Computed values

CoRh₂Zn (I-4m2, No. 119)
functional: DFT-r2SCAN
V/N: 13 A^3/atom

NbSTa (P4/nmm, No. 129)
functional: DFT (LDA)
V/N: 16 A^3/atom

niobium monocarbide (P6₃/mmc, No. 194)
functional: DFT-r2SCAN
V/N: 11 A^3/atom
experiment: NbC (Fm-3m): volume = 11.16 Å³/atom (diffraction)

zinc imide (Pca2₁, No. 29)
functional: rev-vdW-DF2
V/N: 11 A^3/atom